First-principles data

Crystal  Symmetry  Case  Theory  Remark  Result  experimental value
GaSBr  -  substitutional As on the S site (As_S) in a sheet, 25% As substitution  HSE06  doubtful: the moment doesn't fit the electron count, so bands are partly filled on this k-mesh  calculated energy gap between occupied and unoccupied states 0.000 eV; total spin moment m_s of the cell 0.778 Bohr magnetons; largest local spin magnetic moment μ_spin 0.207 Bohr magnetons  -
PaPt3(0001) slab  P63/mmc, no. 194  7.5-Å-thick slab  MACE-MPA-0 (machine-learned potential)  -  specific surface energy 1.27 J/m²  -
ordered Si0.5Sn0.5(001) slab  Pmma, no. 51  H-terminated 12.2 Å slab  PBE  -  calculated bandgap energy 0.30 eV  -
rock-salt zinc oxide(110) slab  -  10.7-Å-thick slab  PW91  -  E_vac − E_F 5.19 eV  ZnO (wurtzite, P63mc): work function 4.5 eV (nominal, varies with doping and surface)
Pt2Co2Cu11Ni  I4/mmm, no. 139  -  PET-OMat-S (machine-learned potential)  -  formation energy per atom 0.02 eV per atom  -
BaSrZrTiO6  F-43m  -  PBEsol  -  formation energy per atom -3.31 eV per atom  -
GeBi4Te7  P-3m1, no. 164  neutral Bi-site vacancy (V_Bi) (site 2 of 2), simulation box of 36 atoms  LDA  doubtful: the moment doesn't fit the electron count, so bands are partly filled on this k-mesh  total spin moment m_s of the cell 1.248 Bohr magnetons; largest local spin magnetic moment μ_spin 0.117 Bohr magnetons  -
TaNbV2O10  P1, no. 1  -  PBE  doubtful  hole conductivity effective mass (directional harmonic mean) 2.168 m_e  -
cubic perovskite rubidium magnesium fluoride  -  neutral Mg-site vacancy (V_Mg), simulation box of 40 atoms  PBE0  -  calculated energy gap between occupied and unoccupied states 0.000 eV; total spin moment m_s of the cell 2 Bohr magnetons; largest local spin magnetic moment μ_spin 0.229 Bohr magnetons  -
ordered W0.5Mo0.5S2  Pmma, no. 51  nanosheet, 2-layer-thick film  LDA  -  valence band maximum below the vacuum level 5.59 eV  -
VPdNi  Imm2  (110) surface, 8.6 Å film  PBE  -  specific surface energy 1.96 J/m²  -
AgIr  P4/mmm, no. 123  -  PBE  doubtful: the cell and its end members may not have kept one structure  ΔH_mix from the Fm-3m end members Ir and Ag 560.2 meV atom⁻¹  -
Sn2PtS4Se2  P-3m1, no. 164  neutral Pt-site vacancy (V_Pt), 36-site supercell, all Δμ = 0 relative to the elemental phases  PET-MAD-S 1.6 (machine-learned potential)  doubtful: it includes the strain energy of another functional's geometry  formation energy E_f 4.13 eV  -
WMo2SnTe8  Pm, no. 6  substitutional P on the Te site (P_Te) (site 8 of 8), site fraction 1/16  vdW-DF-C09  -  N(E) within ~0.4 eV of E_F 0.473 states/eV per atom  -
NbSeTe  P63mc, no. 186  nanosheet, 2-layer-thick film  PBE+D3(BJ)  doubtful  E_vac − E_F 5.01 eV  -
TaMoS4  -  neutral Ta vacancy in a sheet, 36-atom cell, from the pure elements  PBEsol  -  formation energy E_f 7.36 eV  -
HfGe2TiO8  Cmmm, no. 65  substitutional Sb on the Ge site (Sb_Ge), site fraction 1/4  PBE  doubtful  total spin moment m_s of the cell 0.333 Bohr magnetons; largest local spin magnetic moment μ_spin 0.075 Bohr magnetons  -
Cu2GeTe3  Imm2  (100) surface, 8.5 Å film  SevenNet-0 (machine-learned potential)  -  specific surface energy 0.24 J/m²  -
AlBN2  Cm, no. 8  -  MACE-MPA-0 (machine-learned potential)  -  formation energy per atom -1.03 eV per atom  -
LaMn2Si2  I4/mmm, no. 139  -1.5% biaxial strain in the (001) plane  PBE  -  N(E) within ~0.4 eV of E_F 0.649 states/eV per atom; electron spin polarization in an energy window around E_F -7.57 %; largest local spin magnetic moment μ_spin 1.829 Bohr magnetons  unstrained LaMn2Si2 (I4/mmm): ordered moment 2.74 μB (for Mn, 4.2 K, neutron powder diffraction)
Au5CoSn6  P-3m1, no. 164  neutral Au-site vacancy (V_Au) (site 3 of 3), 36-site supercell, all Δμ = 0 relative to the elemental phases  r2SCAN  -  formation energy E_f 0.96 eV  -
ordered Ga0.75Al0.25As(11-20) slab  P3m1, no. 156  4.0-Å-thick slab  LDA  -  electron affinity χ 3.80 eV  -
β-yttrium disilicate(110) slab  C2/m, no. 12  10.7-Å-thick slab  HSE03  -  valence band maximum below the vacuum level 7.25 eV  -
InAlS3(10-10) slab  P63/mmc, no. 194  10.2-Å-thick slab  PBEsol  -  calculated smallest valence-to-conduction band gap at the same k-point 0.957 eV  -